At the r2SCAN level, ordered Sn0.25Ge0.25Si0.5O2 in C2, monoclinic (uniaxially strained by +0.8% along [100]) shows a computed Eg (direct) of 4.112 eV.
At the PBE level, ordered Hf0.25Ti0.25Zr0.5O2 in Immm, orthorhombic (lattice parameters set to HfTiGe2O8 values) shows a softest optical mode frequency at q = 0 (negative if unstable) of -137.9 1/cm.
According to PBE+U, BaGd2Se4 in Pnma has an a of 12.89 Å, a unit-cell edge length b of 4.262 Å and a c-axis lattice parameter of 15.35 Å.
At the PBE level, NiB in Pnma, orthorhombic shows an average nearest-neighbor distance of 1.954 Å, an a of 5.507 Å, a unit-cell edge length b of 2.975 Å, a c-axis lattice parameter of 3.965 Å and a ⟨d⟩ from the Ni site to its 7 NNs of 2.161 Å.
At the PBE level, Sn4AgAu2Co in P2/m, monoclinic shows a DOS within ~0.2 eV of EF of 0.526 states/eV per atom, a spin polarization P close to the Fermi level of -13.41 % and a largest atomic spin magnetic moment of 0.580 μB.
According to PW91, InYN2 in R-3m, rhombohedral has a volume per atom of 14.0 Å^3/atom.
At the PBE level, LiH in Fm-3m, cubic shows a volume per atom of 8.2 Å^3/atom. Measurements on it find a volume of 8.16 Å³/atom (diffraction).
At the MACE-MPA-0 (machine-learned potential) level, VBiO3 in R3m, rhombohedral shows a bulk modulus K of 81 GPa. In the lab, VBiO3 (Pm-3m) shows a bulk modulus of 165 GPa (synchrotron powder XRD on decompression in a diamond anvil cell).
At the PBEsol level, BiCdK in P4/nmm, tetragonal shows a heat of formation of -0.32 eV atom⁻¹.
At the optB86b-vdW level, NiTi in P4/nmm, tetragonal ((001) biaxial strain, ε = +2%) shows an electronic DOS g(EF) of 1.296 states/eV per atom, a Fermi velocity averaged over the Fermi surface of 2.027 10⁵ m/s, an elastic strain energy of 7.116 meV per atom and a direction-averaged in-plane stress σip (positive for tension) of 4.163 GPa.
At the rev-vdW-DF2 level, Tl2MgC2 in P-3m1, trigonal shows a volume per atom of 17.0 Å^3/atom.
At the WC level, ordered Hf0.4Zr0.4Ti0.2N in R-3m, rhombohedral shows a computed band gap of 0.00 eV.
At the rSCAN level, MoPt2Ni2Si4 in P3m1 (on the lattice of CoPt2Ni2Si4) shows a DOS within ~0.2 eV of EF of 0.571 states/eV per atom.
According to PBE, AgY2Ge2 in P4/mbm (-1% biaxial strain in the (100) plane) has a c-axis lattice parameter of 4.232 Å, a density of 6.619 g/cc, an average nearest-neighbor distance of 2.747 Å, a minimum distance from Ag to its nearest neighbors of 2.790 Å, a maximum distance from Ag to its first-shell neighbors of 2.847 Å and an εzz (z normal to the (100) plane) of 0.938 %.
At the PBEsol level, Ti2SiPb in P-6m2 (-1.5% biaxial strain in the (0001) plane) shows an εzz (z normal to the (0001) plane) of 1.502 %.
At the GW (G₀W₀@PBE) level, beta-cristobalite SiO2 in I-42d (at 7.5 GPa) shows a computed band gap of 9.28 eV. Experimentally, SiO2 (hexagonal, P3121) at ambient pressure has a band gap of 8.9 eV (direct).